First-principles data

We ran EAM (force field) on TiMo3Fe8 [P3m1] and found that its lowest Γ-point phonon frequency excluding acoustic modes (imaginary reported as negative) is 101.1 cm^-1. When BaSr2Hf3O9 [P4/mmm] is calculated with DFT (PBEsol), the lowest Γ-point phonon frequency excluding acoustic modes (imaginary reported as negative) is 12.18 cm^-1. We ran DFT (PBEsol) on ScCu2GaO4 [P-3m1] (+1.6% uniaxial strain along [0001]) and found that its lowest Γ-point phonon frequency excluding acoustic modes (imaginary reported as negative) is 52.08 cm^-1, its mean electronic dielectric constant ε∞ is 6.114 and its direction-averaged n(0) is 2.473. When ZrSiGe2 [Pmm2] is calculated with DFT (PBEsol), the lowest Γ-point phonon frequency excluding acoustic modes (imaginary reported as negative) is -82.09 cm^-1. When MgZnO2 [P-4m2] (+4.5% shear strain between [100] and [001]) is calculated with DFT (PBE), the lowest Γ-point phonon frequency excluding acoustic modes (imaginary reported as negative) is 180.3 cm^-1 and the mean electronic dielectric constant ε∞ is 3.784. When a 2D sheet of GeGa2Te4 is calculated with PET-OMat-S (machine-learned potential), the lowest Γ-point phonon frequency excluding acoustic modes (imaginary reported as negative) is -63.61 cm^-1. When HgZnSTe [R3m] (under an applied pressure of 4 GPa) is calculated with PET-MAD-S 1.6 (machine-learned potential), the lowest Γ-point phonon frequency excluding acoustic modes (imaginary reported as negative) is 33.40 cm^-1. As measured, CaSO4 (anhydrite) has a refractive index of 1.576 (at 589 nm, anisotropic crystal). As measured, CaSO4 (anhydrite, Cmcm) has an electronic permittivity of 2.5 (polycrystal, at optical frequencies) and a size of the birefringence of 0.044 (single crystal, average value for the natural mineral). We ran DFT (PBE) on CaSO4 [F-43m] and found that its lowest Γ-point phonon frequency excluding acoustic modes (imaginary reported as negative) is -34.24 cm^-1, its mean electronic dielectric constant ε∞ is 1.834, its direction-averaged n(0) is 1.354 and its Δn (ne − no) is 0.000. We ran PET-OMat-S+D3(BJ) (machine-learned potential) on Ga3NSe3 [P-62m] and found that its lowest Γ-point phonon frequency excluding acoustic modes (imaginary reported as negative) is 16.12 cm^-1. When t-Te (+1.6% uniaxial deformation along [1-100], cell otherwise fixed) is calculated with SevenNet-l3i5 (machine-learned potential), the lowest Γ-point phonon frequency excluding acoustic modes (imaginary reported as negative) is 54.77 cm^-1. When Bi2Sb2Se3Te3 [Cm] (under an applied pressure of 3 GPa) is calculated with PBE+D3(BJ), the lowest Γ-point phonon frequency excluding acoustic modes (imaginary reported as negative) is 34.67 cm^-1. When TiW [Cmmm] is calculated with DFT (PBEsol), the lowest Γ-point phonon frequency excluding acoustic modes (imaginary reported as negative) is 153.8 cm^-1. When Mo2CoNi [P4/mmm] is calculated with PET-OMat-S (machine-learned potential), the lowest Γ-point phonon frequency excluding acoustic modes (imaginary reported as negative) is 122.3 cm^-1. When BaSnSO6 [F-43m] is calculated with DFT (PBE), the lowest Γ-point phonon frequency excluding acoustic modes (imaginary reported as negative) is -140.7 cm^-1. When KNaAl2Te4 [I422] (uniaxial strain ∥ [001]: +1.5%) is calculated with DFT (r2SCAN), the lowest Γ-point phonon frequency excluding acoustic modes (imaginary reported as negative) is 21.83 cm^-1. When Cd2SeTe [P3m1] (ε_biax = +3% in the (0001) plane, all other strains zero) is calculated with bond-order (force field), the lowest Γ-point phonon frequency excluding acoustic modes (imaginary reported as negative) is 56.42 cm^-1. We ran DFT (r2SCAN) on GaBP2 [P-4m2] and found that its lowest Γ-point phonon frequency excluding acoustic modes (imaginary reported as negative) is 183.8 cm^-1. When Li2O [Pn-3m] is calculated with PET-OMAD-S (machine-learned potential), the lowest Γ-point phonon frequency excluding acoustic modes (imaginary reported as negative) is -85.17 cm^-1. When AlB2-type TiB2 [P6/mmm] (-1% biaxial strain in the (11-20) plane) is calculated with SevenNet-0 (machine-learned potential), the lowest Γ-point phonon frequency excluding acoustic modes (imaginary reported as negative) is 356.2 cm^-1. When PbSiGe [Cm] is calculated with SevenNet-0 (machine-learned potential) (remark: doubtful: it relaxed to a cell whose proportions differ from the given one's by over 8%), the lowest Γ-point phonon frequency excluding acoustic modes (imaginary reported as negative) is 31.53 cm^-1. When antifluorite Mg2Ge [Fm-3m] is calculated with PBE+D3(BJ), the lowest Γ-point phonon frequency excluding acoustic modes (imaginary reported as negative) is 225.8 cm^-1. We ran MACE-MPA-0+D3(BJ) (machine-learned potential) on InAl2As3 [C222] and found that its lowest Γ-point phonon frequency excluding acoustic modes (imaginary reported as negative) is 62.29 cm^-1. When SnSi2Ge3 [I-4m2] (+2% biaxial strain in the (001) plane) is calculated with DFT (PBE), the lowest Γ-point phonon frequency excluding acoustic modes (imaginary reported as negative) is 61.73 cm^-1. We ran DFT (PBE) on MoN [P63/mmc] and found that its lowest Γ-point phonon frequency excluding acoustic modes (imaginary reported as negative) is 105.0 cm^-1. We ran DFT-LDA on CdHgSe2 [P3m1] and found that its lowest Γ-point phonon frequency excluding acoustic modes (imaginary reported as negative) is 22.39 cm^-1. We ran PET-MAD-S 1.6 (machine-learned potential) on rock salt PbSe (uniaxial strain ∥ [110]: -0.8%) and found that its lowest Γ-point phonon frequency excluding acoustic modes (imaginary reported as negative) is 44.00 cm^-1. Experimentally, unstrained SnO2 (rutile, P42/mnm) has an electronic permittivity of 4 (directional average). We ran DFT (PBEsol) on SnO2 [I41/amd] (on the lattice of TiO2) and found that its lowest Γ-point phonon frequency excluding acoustic modes (imaginary reported as negative) is 87.29 cm^-1 and its mean electronic dielectric constant ε∞ is 3.560. In the lab, unstrained LaAlO3 (perovskite, R-3c) shows an electronic permittivity of 4.51 (single crystal, FTIR reflectivity with factorized TO-LO fit). We ran DFT (PBEsol) on rhombohedral perovskite LaAlO3 (uniaxial strain ∥ [0001]: +3%) and found that its lowest Γ-point phonon frequency excluding acoustic modes (imaginary reported as negative) is -72.11 cm^-1 and its mean electronic dielectric constant ε∞ is 4.762. When Cd2SSe [P-4m2] is calculated with DFT (PBEsol), the lowest Γ-point phonon frequency excluding acoustic modes (imaginary reported as negative) is 46.56 cm^-1. We ran MACE-MPA-0 (machine-learned potential) on NaAgH2O2 [Pm] and found that its lowest Γ-point phonon frequency excluding acoustic modes (imaginary reported as negative) is -116.7 cm^-1. When Pb2Hg3S5 [I-4m2] is calculated with PET-MAD-S 1.6 (machine-learned potential), the lowest Γ-point phonon frequency excluding acoustic modes (imaginary reported as negative) is -48.32 cm^-1. We ran DFT (r2SCAN) on Y2CdS4 thiospinel (under an applied pressure of 0.5 GPa) and found that its lowest Γ-point phonon frequency excluding acoustic modes (imaginary reported as negative) is 59.68 cm^-1, its mean electronic dielectric constant ε∞ is 5.537, its direction-averaged n(0) is 2.353 and its Δn (ne − no) is 0.000.